Crystal & Space group & System & measured & Theory & Average volume per atom [Å^3/atom] \\
\hline
Ag & - & +1.5% (110) biaxial strain & unstrained Ag (Fm-3m): volume 17.06 Å³/atom (diffraction) & PET-OMAD-S (machine-learned potential) & 17 \\
Cd3HgTl4Cl4 & I-42m & - & - & hybrid DFT (HSE06) & 32 \\
InAlPAs & R3m & - & - & LC-ωPBE & 23 \\
In$_{2}$CuAuO$_{4}$ & P$\bar{6}$m2 & pressurized to 4 GPa & - & vdW-DF3-opt2 & 14 \\
Mo3TeS2Se3 & Cm & - & - & DFT (LDA) & 20 \\
1T-SnSe$_{2}$ & P$\bar{3}$m1 & +1.5% [1$\bar{1}$00] uniaxial strain & unstrained SnSe2 (P-3m1): volume 25.74 Å³/atom (diffraction) & rVV10 & 27 \\
ordered In$_{0.5}$Al$_{0.5}$P$_{0.5}$Sb$_{0.5}$ & Pmm2 & pressurized to 6 GPa & - & PET-OMat-S (machine-learned potential) & 26 \\
CuMoNbTi & F$\bar{4}$3m & +0.5% (001) biaxial strain & - & PET-MAD-S 1.6 (machine-learned potential) & 15 \\
ordered Al$_{0.8}$Ga$_{0.2}$N & Immm & - & - & PET-MAD-S 1.6 (machine-learned potential) & 8 \\
3R-WS2 & R3m & - & volume 17.74 Å³/atom (diffraction) & PET-OMAD-S+D3(BJ) (machine-learned potential) & 16 \\
ordered Ga$_{0.75}$Al$_{0.25}$As$_{0.5}$Sb$_{0.5}$ & P3m1 & -2% (11$\bar{2}$0) biaxial strain & - & PET-MAD-S 1.6 (machine-learned potential) & 25 \\
ordered In$_{0.75}$Ga$_{0.25}$Te$_{0.25}$Se$_{0.75}$ & Pm & - & - & optB88-vdW & 28 \\
Hg$_{2}$Pb$_{3}$S$_{3}$Te$_{2}$ & R3m & - & - & DFT (PBEsol) & 26 \\
ordered Hg$_{0.2}$Zn$_{0.8}$S$_{0.6}$Se$_{0.4}$ & R3m & - & - & PET-OMAD-S (machine-learned potential) & 22 \\
Sc$_{2}$Se$_{2}$Te & R$\bar{3}$m & - & - & DFT (LDA) & 25 \\
ordered Al$_{0.75}$In$_{0.25}$P$_{0.25}$As$_{0.25}$Sb$_{0.5}$ & Amm2 & - & - & hybrid DFT (HSE06) & 27 \\
Sn$_{2}$Pb$_{3}$CdS$_{6}$ & Pm & - & - & BLYP & 29 \\
Mg$_{2}$Ni$_{3}$W & P4/mmm & - & - & DFT (PBEsol) & 13 \\
ordered Hf$_{3}$Te$_{0.5}$Se$_{1.5}$ & Amm2 & - & - & rVV10 & 23 \\
AlCo$_{3}$W$_{2}$ & Cmmm & -2.4% (001) biaxial strain & - & PET-OMat-S (machine-learned potential) & 12 \\
InCu$_{2}$ & C2/c & +2.4% (010) biaxial strain & - & HSE12s & 16 \\
Zn$_{3}$AgKSO$_{3}$ & Cm & - & - & hybrid DFT (HSE06) & 17 \\
ZnCuPb$_{2}$O$_{4}$ & P4/mmm & - & - & DFT (r2SCAN) & 16 \\
IrTi & Cmmm & - & IrTi (P4/mmm): volume 14.74 Å³/atom (diffraction) & SOGGA & 14 \\
Ga$_{2}$InSb$_{3}$ & I$\bar{4}$m2 & pressurized to 3 GPa & - & DFT (PBEsol) & 29 \\
ordered Bi$_{2}$Te$_{2}$Se$_{0.5}$S$_{0.5}$ & P2/m & - & - & rVV10 & 33 \\
Al2AsSb & I-42d & +2.4% biaxial strain in the (001) plane & - & DFT (PBEsol) & 26 \\
AlGaAgCuO$_{4}$ & I$\bar{4}$ & - & - & HSE12 & 12 \\
GaAu$_{3}$La$_{2}$ & Pmm2 & - & - & hybrid DFT (HSE06) & 24 \\
SnPb2SSeTe & Amm2 & - & - & DFT (PBEsol) & 29 \\
ordered Ti$_{0.5}$Zr$_{0.5}$SnP & P4mm & - & - & DFT (PBEsol) & 19 \\
LuCsS$_{2}$ & R$\bar{3}$m & - & - & OFR2 & 27 \\